At the r2SCAN meta-GGA level, orthorhombic FeNi$_{3}$B$_{2}$ (space group Fmm2) shows a largest atomic moment of 2.55 μB, a magnetisation of 0.68 T, a size of the spin polarisation at Fermi level of 48 % and a lead of parallel spins over the best other order of 0.0 meV per magnetic atom.

According to HSE06 hybrid DFT, orthorhombic Li$_{2}$Fe$_{3}$VO$_{8}$ (space group Amm2) has a largest atomic moment of 3.83 μB, a magnetisation of 0.00 T and a lead of parallel spins over the best other order of -236.7 meV per magnetic atom.

According to r2SCAN+U, orthorhombic LiMnRuO$_{4}$ (space group Imma) has a largest atomic moment of 3.59 μB, a magnetisation of 0.31 T and a size of the spin polarisation at Fermi level of 100 %.

According to r2SCAN meta-GGA, tetragonal HfFe$_{2}$Si$_{2}$ (space group I4/mmm) has a largest atomic moment of 2.51 μB, a magnetisation of 0.00 T, a size of the spin polarisation at Fermi level of 0.0 % and a lead of parallel spins over the best other order of -18 meV per magnetic atom.

At the r2SCAN meta-GGA level, NaCo3CrS5 (sodium cobalt chromium sulfide) (space group #8) shows a largest atomic moment of 2.75 μB, a magnetisation of 0.00 T and a lead of parallel spins over the best other order of -120 meV per magnetic atom.

At the r2SCAN meta-GGA level, hexagonal FePd$_{3}$ (space group P6$_{3}$/mmc) shows a largest atomic moment of 3.58 μB, a magnetisation of 0.87 T, a size of the spin polarisation at Fermi level of 53 % and a lead of parallel spins over the best other order of 117 meV per magnetic atom. In the lab, FePd3 (Cu3Au (L1_2) type, ordered, Pm-3m) shows an ordered moment of 3 μB (for Fe, extrapolated to 0 K, neutron diffraction and magnetization). In the lab, FePd3 (Pm-3m) shows a saturation moment per atom of 1.147 μB (experimental moment per unit cell).

At the r2SCAN+U level, monoclinic Na$_{2}$CuMnO$_{4}$ (space group C2/m) (remark: the magnetic order is undecided) shows a largest atomic moment of 2.69 μB, a magnetisation of 0.29 T and a lead of parallel spins over the best other order of -46 meV per magnetic atom.

At the r2SCAN meta-GGA level, orthorhombic LaCo$_{5}$P$_{3}$ (space group Cmcm) shows a largest atomic moment of 0.92 μB, a magnetisation of 0.32 T and a size of the spin polarisation at Fermi level of 32 %.

According to r2SCAN meta-GGA, cubic PaF$_{4}$ (protactinium tetrafluoride) (space group P2$_{1}$3) has a largest atomic moment of 0.82 μB, a magnetisation of 0.15 T and a lead of parallel spins over the best other order of 1 meV per magnetic atom.

According to r2SCAN meta-GGA, Sr2MnFeO6 (space group C2/m) has a largest atomic moment of 3.77 μB, a magnetisation of 0.00 T and a lead of parallel spins over the best other order of -39 meV per magnetic atom.

According to r2SCAN meta-GGA, rhombohedral Ni$_{2}$MnReO$_{6}$ (space group R3) has a largest atomic moment of 2.87 μB, a magnetisation of 0.23 T and a lead of parallel spins over the best other order of -115 meV per magnetic atom.

According to r2SCAN meta-GGA, tetragonal Sr$_{2}$VO$_{3}$Cl (space group P4/nmm) (remark: the magnetic order is undecided) has a largest atomic moment of 1.46 μB, a magnetisation of 0.00 T, a size of the spin polarisation at Fermi level of 0.0 % and a lead of parallel spins over the best other order of -1 meV per magnetic atom.